DFT results

With DFT-PBEsol, we obtain for Sb3Ga3P2As4 (Cm) a mass density of 5.528 g/cm3, an average nearest-neighbor distance ⟨dNN⟩ of 2.485 angstrom, a lattice constant a of 15.22 angstrom, a b-axis length of 3.998 angstrom, a lattice constant c of 9.692 angstrom and an angle between the a and c axes of the conventional cell of 107.6 °.
Experimentally, Si0.5Ge0.5 (alloy, amorphous) has an optical gap of 1.45 eV (film, hydrogenated a-Si,Ge:H, about 50 at.% Ge, glow discharge, Tauc plot). With HSEsol, we obtain for wurtzite Si0.5Ge0.5 (P63mc) a calculated E_gap of 0.98 eV.
With MACE-MPA-0 (machine-learned potential), we obtain for TaSbO5 (P1) (ordering with P1 symmetry, 67% of pairs unlike) a compression modulus of 182 GPa.
With DFT-PBEsol, we obtain for ordered Cd0.5Zn0.5Se (P63mc) (biaxially strained by -3% in the (0001) plane) a lattice constant a of 4.006 angstrom, a lattice constant c of 13.98 angstrom, a mass density of 5.740 g/cm3, an average nearest-neighbor distance ⟨dNN⟩ of 2.471 angstrom, a minimum first-shell distance around Se of 2.427 angstrom and a distance from Se to its farthest first-shell neighbor of 2.609 angstrom.
As measured, unstrained InSb (F-43m) has a density of 5.78 g/cm³ (300 K). Calculations on zincblende indium monoantimonide (F-43m) (-1% [001] uniaxial strain) with DFT-PBE yield a mass density of 5.460 g/cm3, an average nearest-neighbor distance ⟨dNN⟩ of 2.859 angstrom, a minimum first-shell distance around Sb of 2.859 angstrom, a distance from Sb to its farthest first-shell neighbor of 2.859 angstrom and an average transverse strain of 0.357 %.
Calculations on the lead silicide PbSi9 (R3m) (at a pressure of 2 GPa) with DFT-PBE yield a relative volume variation of -2.500 %.
With DFT-PBE, we obtain for the Cu-Au-Sn compound Cu3Au3Sn2 (P-6m2) (biaxially strained by +1.6% in the (10-10) plane) a DOS near EF (about ±0.2 eV) of 0.269 states/eV per atom.
Calculations on an isolated sheet of ruthenia (RuO2) with r²SCAN+rVV10 yield a DOS near EF (about ±0.2 eV) of 1.000 states/eV per atom.
Calculations on an isolated sheet of iron monoselenide (FeSe) (in-plane εxx = εyy = +2%) with PET-OMAD-S (machine-learned potential) (remark: without LO-TO splitting) yield a highest-frequency Γ mode without LO–TO splitting of 323 cm^-1.
Calculations on the indium gallium aluminum oxide InGaAl2O6 (R3) with PBE0@PBE yield a calculated Eg^dir of 5.231 eV.
With PBE+D3, we obtain for In4PAs2Sb (Pm) a volume of 29.4 Å³/atom.
Calculations on Zn2SSe (P3m1) (-1% uniaxial strain along [11-20]) with Stillinger-Weber (force field) yield a lowest zone-center optical phonon frequency (negative if imaginary) of 97.79 cm^-1.
Measurements on RbSn2P3O12 (R-3) find a = 8.34, c = 24.007 Å (NASICON type, single crystal, 298 K, single-crystal X-ray diffraction) and a density of 4.187 g/cm³ (NASICON type, single crystal, 298 K, X-ray density, single-crystal X-ray diffraction). Calculations on RbSn2P3O12 (R-3) with DFT-r2SCAN yield a lattice constant a of 8.334 angstrom, a lattice constant c of 24.11 angstrom, a mass density of 4.176 g/cm3, an average nearest-neighbor distance ⟨dNN⟩ of 1.660 angstrom, a minimum first-shell distance around Sn of 2.024 angstrom and a distance from Sn to its farthest first-shell neighbor of 2.047 angstrom.
Calculations on the magnesium copper sulfide MgCu4S5 (R3m) with MACE-MPA-0 (machine-learned potential) yield a volume of 19.0 Å³/atom.
Calculations on ordered Ga0.5Al1.5O3 (R-3) (+2% strain along the [11-20] axis, no transverse cell relaxation) with DFT-PBE yield an average nearest-neighbor distance ⟨dNN⟩ of 1.894 angstrom, a minimum first-shell distance around Al of 1.881 angstrom and a distance from Al to its farthest first-shell neighbor of 2.054 angstrom.
Calculations on Sr2CdFeO4 (I4/mmm) (-0.8% biaxial strain in the (100) plane) with PET-OMat-S (machine-learned potential) yield an E(ε) − E(0) of 1.241 meV atom⁻¹ and a mean in-plane stress (negative in compression) of -1.653 GPa.
Calculations on Cd2Zn3SeTe4 (R3m) (-0.8% [1-100] uniaxial strain) with DFT-PBEsol yield an average transverse strain of 0.248 %.
With DFT-PBE, we obtain for Sc2O2Se (I4/mmm) a formation energy of -2.87 eV atom⁻¹.
Calculations on an isolated sheet of Sn3SSe5 with DFT-PBEsol (remark: doubtful) yield an electron affinity of 5.20 eV.
With DFT-PBEsol, we obtain for cubic Laves phase Au2Pb (biaxially strained by +2% in the (001) plane) a lowest zone-center optical phonon frequency (negative if imaginary) of -25.63 cm^-1.
Calculations on the Co-Cu-Al compound CoCuAl (Imma) (at a pressure of 4 GPa) with DFT-PBE yield a net magnetization of 0.29 μB/atom.
In the lab, BP (F-43m) shows a band gap of 2.0 eV (zinc blende). With PBE0@PBE, we obtain for zinc-blende BP (F-43m) a calculated E_gap of 2.62 eV.
Calculations on alpha-beryllium dichloride with PBE+D3(BJ) yield a lowest zone-center optical phonon frequency (negative if imaginary) of 70.96 cm^-1 and an average high-frequency dielectric constant of 2.658.
In the lab, Mg2Sn (Fm-3m) shows a volume of 25.80 Å³/atom (diffraction). With AM05, we obtain for antifluorite dimagnesium stannide a volume of 25.6 Å³/atom.